DFT results

2H-Si$_{0.5}$Ge$_{0.5}$, under biaxial strain of -2.4% in the (0001) plane, other dimensions fixed
functional: DFT-PBEsol
remark: without LO-TO splitting
maximum zone-center phonon frequency (no LO-TO splitting): 426 cm⁻¹
experiment: Si0.5Ge0.5 (diamond-type random alloy, Fd-3m): highest zone-centre phonon = 490 cm⁻¹ (film, 300 K, Raman scattering)